We ran r2SCAN on YAl3S6 (P-31c) and found that its crystal density is 1.81 g cm⁻³, its energy above the convex hull of competing phases is 21 meV atom⁻¹ and its cohesive energy Ec is 4.78 eV atom⁻¹.
When KYTiSnO6 (P21/c) is calculated with r2SCAN+rVV10, the volume is 12.8 Å3/atom.
When TiSiTe4 (Cmc21) is calculated with r2SCAN+rVV10, the formation energy per atom is -0.41 eV atom⁻¹.
We ran r2SCAN on ZnGa35N36 (P3m1) and found that its total magnetic moment per atom is 0.00 μ_B/atom.
When a (100)-oriented NaBaHfSbO6 surface (P21/m) is calculated with r2SCAN, the surface energy γ is 1.44 J m⁻².
When a neutral Mn vacancy in MnCo3NiAl5 (R3m) (Mn-rich) is calculated with r2SCAN, the energy of formation is -0.22 eV.
We ran r2SCAN+rVV10 on Rb2HgSe2 (C2/m) and found that its bulk modulus is 11 GPa.
When W2Ge3Si (P4mm) is calculated with r2SCAN, the bulk modulus is 200 GPa.
When a (210)-oriented Rh2GaAl surface (Fm-3m) is calculated with r2SCAN, the surface energy γ is 1.97 J m⁻².
We ran HSE06 on RbGa2Al5O2N6 (I-4m2) and found that its theoretical band gap is 4.62 eV.
When a (001)-oriented Mn8Sn5 surface (Pnma) is calculated with RPBE, the H adsorption energy (RPBE) is -0.39 eV, the Cl adsorption energy (RPBE) is -1.34 eV and the difference in energy of adsorption (H minus Cl) at the GGA-RPBE level is 0.95 eV.
When V3Au (P4/nmm) is calculated with r2SCAN, the formation energy per atom is -0.08 eV atom⁻¹.
When Sc2Zr5GeS14 (P-1) is calculated with r2SCAN, the crystal density is 3.42 g cm⁻³, the energy above the convex hull of competing phases is 27 meV atom⁻¹ and the cohesive energy Ec is 5.44 eV atom⁻¹.
We ran HSE06 on CaSnN2 (Pna21) and found that its theoretical smallest direct band-gap energy Eg,dir is 2.53 eV, its theoretical band-gap energy (incl. SOC) is 2.53 eV, its crystal density is 4.72 g cm⁻³ and its energy above the convex hull of competing phases is -24 meV atom⁻¹. Experimentally, CaSnN2 (R-3m) has a band gap of 2.3 eV (UV-vis diffuse reflectance).
When Hf3V2N6 (R-3m) is calculated with PBEsol, the shear modulus μ is 110 GPa and the Young's modulus (Y) is 287 GPa.
We ran r2SCANh on Ag15CuGa8B8O32 (C2) and found that its formation energy per atom is -1.50 eV atom⁻¹.